ε-NbN [P63/mmc] by r²SCAN -> formation energy -1.14 eV/atom [measured: NbN (phase not stated): formation enthalpy -56.2 kcal/mol (298 K)]
scandium aluminum gallium nitride (Sc2AlGa3N6) [Cm, #8] by GGA-PBE -> shortest distance from N to its first shell of neighbours 1.964 Å, longest distance from N to its first shell of neighbours 2.222 Å
Ge5Si3C4 [Pm, #6] by revTPSS (remark: doubtful: it includes the strain energy of another functional's geometry) -> formation energy 0.41 eV/atom
LuCuSn [P63mc] by r²SCAN -> density of states within about 0.2 eV of the Fermi level 0.129 states/eV per atom
barium ruthenium tantalum oxide (Ba2RuTaO6) [P4/mmm, #123] by GGA-PBE -> density of states within about 0.2 eV of the Fermi level 0.262 states/eV per atom, spin polarisation near the Fermi level -40.95 %, largest spin moment on one atom 0.614 μB
WReS2Se2, 2D sheet, lattice fixed to that of NbWS2Se2 by GGA-PBEsol -> mean distance to the nearest neighbour 2.428 Å, height between the outermost atoms 3.244 Å, mean distance from the Re site to its 6 nearest neighbours 2.454 Å
scandium gallium oxide (ScGaO3) [R-3, #148] by r²SCAN -> volume 10.6 Å³/atom
intermetallic Au3Ag2Cu7 [P-4m2, #115] by GGA-PBEsol -> calculated band gap 0.00 eV
Co2PBi [P-6m2, #187] by GGA-PBEsol (remark: doubtful) -> lattice constant c 6.491 Å, mean distance from the Bi site to its 6 nearest neighbours 2.781 Å
titanium molybdenum nitride (TiMoN2) [Cc, #9], +1.5% (100) biaxial strain, out-of-plane dimension fixed by optB88-vdW -> calculated band gap 0.00 eV
Li2TaSbO6 [P4/m] by GGA-PBEsol (remark: doubtful: it includes the strain energy of another functional's geometry) -> formation energy -2.13 eV/atom
hexagonal vanadium diboride by WC -> density of states within about 0.2 eV of the Fermi level 0.403 states/eV per atom, mean Fermi velocity 4.947 10⁵ m/s
Al4PAs3 [Amm2, #38], -2.4% (001) biaxial strain, out-of-plane dimension fixed by GGA-PBEsol -> calculated smallest direct gap 1.238 eV
sulphur [C2/m, #12] by GGA-PBEsol (remark: doubtful: the k-mesh, or the interpolation on it, may be too coarse) -> density of states within about 0.2 eV of the Fermi level 0.170 states/eV per atom
Na2H2PCl [Pm] by optB88-vdW (remark: doubtful) -> density of states within about 0.2 eV of the Fermi level 0.082 states/eV per atom
barium copper titanium oxide (BaCuTiO4) [I4mm, #107], under an applied pressure of 8 GPa by GGA-PBE -> volume 12.3 Å³/atom
Zn5SeTe4 [Imm2] by PET-OMat-S+D3(BJ) (machine-learned potential) -> volume 27.0 Å³/atom
potassium cadmium phosphide (K4CdP2) [R-3m, #166], lattice fixed to that of K4ZnP2 by GGA-PBE -> lowest optical phonon at the zone centre (negative if imaginary) 44.74 cm⁻¹
zinc-blende gallium(III) phosphide [F-43m, #216], uniaxial strain ε = +1% along [110] by PET-OMat-S (machine-learned potential) (remark: without LO-TO splitting) -> highest zone-center phonon 345 cm-1 [measured: unstrained GaP (F-43m): highest zone-centre phonon 366 cm⁻¹ (300 K, infrared reflectivity)]
intermetallic Ag3Cu2NiPb2 [Amm2, #38], lattice fixed to that of Ag3Cu2NiSn2 by GGA-PBE -> density of states within about 0.2 eV of the Fermi level 0.374 states/eV per atom
Ga2PSb [P-4m2, #115], lattice fixed to that of Ga2PAs by r²SCAN0 -> calculated band gap 1.83 eV
zirconium orthosilicate [F-43m, #216] by MS2 -> volume 23.4 Å³/atom [measured: ZrSiO4 (I41/amd): volume 10.95 Å³/atom (diffraction)]
MoReSe4 [P-6m2], on the lattice of MoReS4 by rev-vdW-DF2 -> density of states within about 0.2 eV of the Fermi level 0.462 states/eV per atom
NiCdSi2O6 [C2/c, #15] by GGA-PBE -> largest spin moment on one atom 1.629 μB
GeSi2O6 [C2, #5], +1.6% (001) biaxial strain by SevenNet-l3i5 (machine-learned potential) -> energy relative to the unstrained cell 1.504 meV/atom, mean in-plane stress, positive in tension 1.109 GPa
K2TaNbO6 [P4/mmm] by PBE0@PBE -> calculated band gap 4.24 eV [measured: KTa0.5Nb0.5O3 (alloy): band gap 3.6 eV]
indium gallium sulfide (InGaS2), 2D sheet by GGA-PBE (remark: doubtful) -> ionization potential 6.09 eV
CoPt [Pm-3m] by GGA-PBE (remark: doubtful: the cell is unstable against strain in DFT) -> elastic constant C11 117.4 GPa, elastic constant C12 252.7 GPa, elastic constant C44 122.8 GPa
intermetallic Pt2CoNi [I-4m2, #119] by SCAN (remark: doubtful: it includes the strain energy of another functional's geometry) -> formation energy -0.18 eV/atom
cubic pyrochlore Re2Cd2O7 by revPBE -> density of states within about 0.4 eV of the Fermi level 0.558 states/eV per atom, spin polarisation near the Fermi level -5.16 %, largest spin moment on one atom 0.309 μB
HfZrTi2O8 [C222] by revPBE -> calculated smallest direct gap 2.193 eV
tetragonal LaOF [P4/nmm], -2.4% uniaxial strain along [110] by GGA-PBEsol (remark: without LO-TO splitting) -> highest zone-center phonon 493 cm-1